Calculated properties

formula, symmetry, case, measured, method, remark, result
cubic BaTiO3, Pm-3m, -1.2% biaxial strain in the (001) plane, "unstrained BaTiO3 (Pm-3m): band gap = 3.41 eV (thermal gap from high-temperature equilibrium conductivity (above 600 C), conductivity minimum vs PO2)", HSE06, -, calculated band gap 2.99 eV
orthorhombic ordered Ge0.5Sn0.5O2, Cmmm, -, -, PET-MAD-S 1.6 (machine-learned potential), -, cell volume per atom 10.7 Å³ per atom
YInGa2Al2P6, Cm, -1.6% biaxial strain in the (010) plane, -, MACE-MPA-0 (machine-learned potential), -, cell volume per atom 22.8 Å³ per atom
AlN, -, "(10-10) biaxial strain, ε = -0.5%", unstrained AlN (P63mc): volume = 10.43 Å³/atom (diffraction), PW91, -, cell volume per atom 10.6 Å³ per atom
rhombohedral ReTe2, R3m, -, -, rev-vdW-DF2, -, cell volume per atom 26.0 Å³ per atom
NbRuO4, P21/c, at 4 GPa, -, PBE, -, magnetic moment per atom 0.14 μ_B/atom
monoclinic Pt3S4Se4Sn, P2/m, -, -, rVV10, -, formation enthalpy -0.38 eV/atom
orthorhombic Cl2Fe, Pnn2, -, "Cl2Fe (R-3m): ordered moment = 4.5 μB (for Fe, neutron diffraction)", PBEsol, -, largest single-site spin moment (m_max) 3.273 μB
trigonal Br5Cd2ClFe, P3m1, lattice parameters set to Mg2FeClBr5 values, -, rVV10, -, magnetic moment per atom 0.44 μ_B/atom
hexagonal Co6NiPt, P-6m2, uniaxially strained by -0.8% along [0001], -, SevenNet-l3i5 (machine-learned potential), -, strain energy per atom 0.797 meV/atom; axial stress under uniaxial loading (tensile positive) -2.779 GPa
rhombohedral AlGaNSb, R3m, -, -, LDA, -, cell volume per atom 17.7 Å³ per atom
tetragonal In2Se, I4/mmm, -, -, SevenNet-l3i5 (machine-learned potential), doubtful: it relaxed to a cell whose proportions differ from the given one's by over 8%; without LO-TO splitting, highest-frequency Γ mode without LO–TO splitting 66 cm-1
orthorhombic AsBiNi2O6, Cmcm, -, -, r2SCAN, -, magnetic moment per atom 0.00 μ_B/atom
orthorhombic HfN4TiZr2, Imm2, "(001) biaxial strain, ε = -0.75%", -, PET-MAD-S 1.6 (machine-learned potential), -, strain energy per atom 2.329 meV/atom; mean in-plane normal stress in the tension-positive convention -4.433 GPa
tetragonal CaHf2O6Pb, P4/mmm, lattice parameters set to SrPbHf2O6 values, -, TPSS, -, calculated Eg (direct) 3.089 eV
orthorhombic GaTa, Cmmm, "uniaxial strain ∥ [010]: +3%, transverse dimensions constant", -, rSCAN, -, DOS within ~0.2 eV of EF 0.422 states/eV per atom; ⟨vF⟩ 5.583 10⁵ m/s; strain energy per atom 11.32 meV/atom; axial stress under uniaxial loading (tensile positive) 7.009 GPa